DFT results

When high quartz (SiO2) is calculated with r2SCAN (remark: doubtful: it includes the strain energy of another functional's geometry), the energy per atom referenced to the P213 structure is -1.23 meV/atom.
We ran PBEsol on HfSiC2 in R3m (remark: doubtful) and found that its hole effective mass (harmonic mean over directions) is 1.258 m₀.
When Ag2H2PCl in Amm2 is calculated with LDA, the computed E_g is 0.00 eV.
When spinel AgIn5S8 (biaxial ε_∥ = +1%, (001) plane) is calculated with PBEsol, the atomic volume is 22.6 Å3/atom.
When KRbPb2O3 in R-3m is calculated with MACE-MPA-0 (machine-learned potential), the K_0 is 17 GPa.
When Cu2CdSiSe4 in I-4 is calculated with PET-MAD-S 1.6 (machine-learned potential), the K_0 is 63 GPa.
When ordered Sn0.625Ge0.375O in Imm2 (biaxial ε_∥ = +0.75%, (001) plane) is calculated with r2SCAN+rVV10, the average electron effective mass is 0.26 m₀.
We ran r2SCAN on ordered Sc0.4In0.2Al0.4N in Immm and found that its computed E_g is 1.82 eV.
We ran r2SCAN+rVV10 on ordered Mo0.5W0.5S2 in P-3m1 and found that its computed E_g is 0.98 eV. Experimentally, Mo0.5W0.5S2 (alloy, P63/mmc) has a band gap of 1.4 eV (photoluminescence at ambient conditions).
When FeCoNi2 intermetallic in Pmma (biaxial ε_∥ = +1.6%, (001) plane) is calculated with PBEsol (remark: doubtful), the strain energy per atom is 7.326 meV/atom.
We ran r2SCAN+rVV10 on CuP2SbSe6 in C2 (remark: doubtful: it includes the strain energy of another functional's geometry) and found that its formation energy per atom is -0.16 eV per atom.
We ran SevenNet-0 (machine-learned potential) on Pd6GeSi2 in P-62m (+1% uniaxial deformation along [11-20]) (remark: doubtful: it relaxed to a cell whose proportions differ from the given one's by over 8%) and found that its strain energy per atom is 0.182 meV/atom and its applied uniaxial stress (σ > 0 for tension) is 0.365 GPa.
When RuVO4 in Cmmm is calculated with SevenNet-0 (machine-learned potential) (remark: doubtful: it relaxed to a cell whose proportions differ from the given one's by over 8%), the K_0 is 228 GPa.
We ran HSE06 on GeTiO3 in Pm-3m and found that its computed lowest direct band-gap energy E_dir is 3.175 eV.
We ran PBEsol on ordered CdS0.5Te0.5 in P3m1 and found that its atomic volume is 29.0 Å3/atom.
When the zinc gallium sulfide ZnGa2S4 in Ama2 is calculated with PBEsol, the ΔE relative to the I-4 configuration is 17.73 meV/atom.
When PtPdGeSi in P21 is calculated with PBEsol, the density of states within about 0.2 eV of the Fermi energy is 0.268 states/eV per atom.
When ordered Mg0.25Cd0.75O in Pm-3m is calculated with r2SCAN (remark: doubtful: it includes the strain energy of another functional's geometry), the formation energy per atom is -1.60 eV per atom.
When Ge3Si5 in Amm2 is calculated with PBE, the computed E_g is 0.45 eV.
We ran LDA on Ti5RuAlC3 in R3m and found that its atomic volume is 12.1 Å3/atom.
We ran MACE-MPA-0 (machine-learned potential) on Al3PAs2 in I-4m2 and found that its polycrystalline shear modulus in the Voigt-Reuss-Hill approximation is 37.79 GPa, its VRH-averaged elastic modulus E is 99.16 GPa, its c11 is 148.0 GPa, its c12 is 45.45 GPa, its c13 is 72.27 GPa and its c33 is 115.2 GPa.
We ran rev-vdW-DF2 on ordered Mo0.5W0.5Se1.25Te0.75 in P3m1 and found that its average electron effective mass is 0.73 m₀.
We ran vdW-DF-cx on a two-dimensional crystal of TiSnS2Se2 (at the lattice parameters of HfSnS2Se2) and found that its density of states within about 0.2 eV of the Fermi energy is 0.195 states/eV per atom.
We ran GFN1-xTB (tight binding) on ordered Zr0.25Ti0.75O2 in C222 (-1.6% uniaxial deformation along [001]) and found that its strain energy per atom is 1.382 meV/atom and its applied uniaxial stress (σ > 0 for tension) is -2.548 GPa.